Calculated properties

lutetium copper oxide Lu₂Cu₂O₅ (space group C2/m) by DFT (r2SCAN) -> volume 11.7 Å³ per atom [measured: Lu2Cu2O5 (Pna21): volume 12.50 Å³/atom (diffraction)]
Zn3PbS4 (space group Pm-3m) by DFT-PBEsol -> volume 18.3 Å³ per atom